First-principles data

rSCAN predicts that MgCu2-type ZrFe2 has a density of states within about 0.4 eV of the Fermi level of 0.555 states/eV per atom, a spin polarisation near the Fermi level of -6.78 % and a largest spin moment on one atom of 2.231 μB. When it is measured, the ordered moment is 2.11 μB (for Fe, leaving out a diffuse negative magnetisation, at 4.2 K, by polarised neutron diffraction, on a single crystal).